With HSE06@PBE, we obtain for HfSiC2 (P3m1, no. 156) a calculated band gap of 1.9 eV.

With DFT-r2SCAN, we obtain for ScNbFe4 (P-6m2, no. 187) (at 5 GPa) a net moment of 1.2 μB per atom. In experiments on Sc0.5Nb0.5Fe2 (alloy, P63/mmc) at ambient pressure, the saturation moment per atom is 0.1433 μB (4 K, magnetometry).

Calculations on Sn4Ge2HfSiO16 (Fmmm, no. 69) with DFT-PBE yield a hole mass (harmonic mean over directions) of 1.941 m_e.

Calculations on Ge3Si (P3m1, no. 156) (+1.8% shear strain between [1-100] and [0001]) with GFN1-xTB (tight binding) yield a lowest optical phonon at the zone centre (negative if imaginary) of 54.39 cm⁻¹.

Calculations on stage-2 lithiated graphite (LiC12) (-1.2% uniaxial strain along [1-100]) with PBE+D3(BJ) yield a mean transverse strain of 0.053 %.

With DFT-r2SCAN, we obtain for HgVSbO4 (P4_322, no. 95) a largest spin moment on one atom of 0.000 μB.

With PET-MAD-S 1.6 (machine-learned potential), we obtain for Hg3SeTe2 (Imm2, no. 44) a bulk modulus of 41 GPa.

With DFT-PBE, we obtain for rock-salt PbSe (-0.8% biaxial strain in the (001) plane) a mean electron mass of 0.13 electron masses. When unstrained PbSe (NaCl type, Fm-3m) is measured, the electron mass is 0.3 m_e (300 K, density-of-states).

With MACE-MPA-0 (machine-learned potential), we obtain for TaWCN (Pmm2, no. 25) (+2% biaxial strain in the (001) plane) a volume of 11 Å³ per atom.

With PBE+U, we obtain for Na8Ag6Ni2O9 (P-3, no. 147) a volume of 15 Å³ per atom.

With HSE03, we obtain for LiBiZr2O6 (P4/mmm, no. 123) (on the lattice of LiBiGe2O6) a calculated band gap of 3.6 eV.

Calculations on perovskite BaZrS3 (Pnma, no. 62) (-1.5% biaxial strain in the (010) plane) with CHGNet 0.3.0+D3(BJ) (machine-learned potential) yield an energy relative to the unstrained cell of 3.135 meV/atom and a mean in-plane stress, positive in tension of -1.405 GPa.

With DFT-PBEsol, we obtain for tetragonal rutile SnO2 (+1.2% biaxial strain in the (001) plane) (remark: without LO-TO splitting) a top optical phonon of 713 cm⁻¹. When unstrained SnO2 (rutile, P42/mnm) is measured, the highest zone-centre phonon is 779.2 cm⁻¹ (powder, Raman).

Calculations on antiperovskite Mn3GaC (Pm-3m, no. 221) (spins ferromagnetic) with BLYP yield a net moment of 0.8 μB per atom. When Mn3GaC (Pm-3m) is measured, the saturation moment per atom is 0.6622 μB (powder, in a saturating field, 4.2 K, high-field magnetisation).

Calculations on RuCoPdSi6 (I4mm, no. 107) with DFT-PBEsol yield a density of states within about 0.2 eV of the Fermi level of 0.412 states/eV per atom.

With MACE-MPA-0 (machine-learned potential), we obtain for Hf4CrN5 (I4/m, no. 87) a volume of 11 Å³ per atom.